First-principles data

Calculations on orthorhombic NiPt2Co [Pmmm, No. 47] (-4.5% biaxial strain in the (001) plane, other dimensions held) with AM05 yield a net spin moment of 0.65 μB/atom.

With PBE, we obtain for rhombohedral NiCoSi4 [R-3m, No. 166] (+4.5% uniaxial strain along [0001]) an atomic volume of 13.3 Å³ per atom.

Calculations on In2O [Pn-3m] (at 2 GPa) with r2SCAN yield a density of electronic states g(E) within roughly 0.2 eV on either side of the Fermi level of 0.432 states/eV per atom.

With SCAN, we obtain for monoclinic ordered W0.75Mo0.25Ge0.5Si1.5 [C2/m, No. 12] (remark: doubtful: it includes the strain energy of another functional's geometry) a formation energy from the elements of -0.23 eV atom⁻¹.

Calculations on cubic CaCNi3 [Pm-3m, No. 221] with WC yield a net spin moment of 0.00 μB/atom.

Calculations on TiSiO4 [Cmmm] with PBE (remark: without LO-TO splitting) yield a highest Γ-point phonon frequency of 827 cm^-1.

With LDA, we obtain for CsO [Immm] (at 4 GPa) an atomic volume of 21.5 Å³ per atom. In experiments on CsO (Immm) at ambient pressure, the volume is 26.11 Å³/atom (diffraction).

With PBE, we obtain for IrPdSi2 [Pmm2] an atomic volume of 14.1 Å³ per atom.

Calculations on paraelectric LN (+2% uniaxial strain along [1-100]) with PBEsol yield a strain energy Es of 2.731 meV atom⁻¹ and a uniaxial normal stress (compression negative) of 4.414 GPa.

Calculations on monoclinic PdCoSi2 [P21, No. 4] (+1% biaxial strain in the (001) plane) with PBE yield an atomic volume of 12.7 Å³ per atom.

Calculations on Ga6AlN3As4 [R3m] (+2% biaxial strain in the (0001) plane) with PBE+D3(BJ) yield an atomic volume of 18.4 Å³ per atom.

Calculations on orthorhombic Pd2Ru3Ge2Si3 [Cmmm, No. 65] (at 4.5 GPa) with PBEsol yield an atomic volume of 13.1 Å³ per atom.

With PBE, we obtain for rhombohedral Al2Sc2YN5 [R3m, No. 160] (at 3 GPa) a me* of 0.32 m₀.

Calculations on rhombohedral AuCsF2 [R-3m, No. 166] with PBE yield a formation energy from the elements of -1.35 eV atom⁻¹.

With PBE, we obtain for monoclinic W2GaCuO8 [P2, No. 3] a shortest O–X distance (X in the first shell) of 1.827 angstrom and a longest O–neighbour distance in the first coordination sphere of 2.253 angstrom.

Calculations on Cs2ClBr [P4mm] with PET-OMAD-S (machine-learned potential) yield a minimum optical phonon frequency ω_min at the Γ point (imaginary modes negative) of 15.95 cm^-1.

Calculations on rhombohedral Ge5Si9 [R3m, No. 160] (+1.5% uniaxial strain along [0001]) with PBE yield a lattice parameter a of 3.923 angstrom, a c-axis lattice parameter of 68.41 angstrom, a ρ_calc of 3.365 g cm⁻³, a mean nearest-neighbor separation of 2.406 angstrom, a shortest Si–X distance (X in the first shell) of 2.386 angstrom and a longest Si–neighbour distance in the first coordination sphere of 2.452 angstrom.

With PBEsol, we obtain for Dy2IrNi [Fm-3m] a density of electronic states g(E) within roughly 0.2 eV on either side of the Fermi level of 4.329 states/eV per atom, a ⟨vF⟩ of 0.796 10⁵ m/s, a spin polarisation in the vicinity of the Fermi level of -89.49 % and a largest local spin magnetic moment μ_spin of 4.693 μ_B.

With PBEsol, we obtain for C15 MgZn2 [Fd-3m] a density of electronic states g(E) within roughly 0.2 eV on either side of the Fermi level of 0.229 states/eV per atom.

Calculations on tetragonal ordered Rb3OCl0.5I0.5 [P4/mmm, No. 123] with PBE yield a me* of 0.32 m₀.

With PBE, we obtain for Ti2W5 [Fmmm] a density of electronic states g(E) within roughly 0.2 eV on either side of the Fermi level of 0.836 states/eV per atom.

Calculations on hexagonal ordered W0.5Mo0.5PCl [P-6m2, No. 187] (at 6 GPa) with LDA yield a density of electronic states g(E) within roughly 0.2 eV on either side of the Fermi level of 0.651 states/eV per atom.

Calculations on monoclinic ordered In0.75Ga0.25N [C2/m, No. 12] with PBE yield a me* of 0.09 m₀.

Calculations on Ti7V [P-6m2] with GFN1-xTB (tight binding) (remark: without LO-TO splitting) yield a highest Γ-point phonon frequency of 306 cm^-1.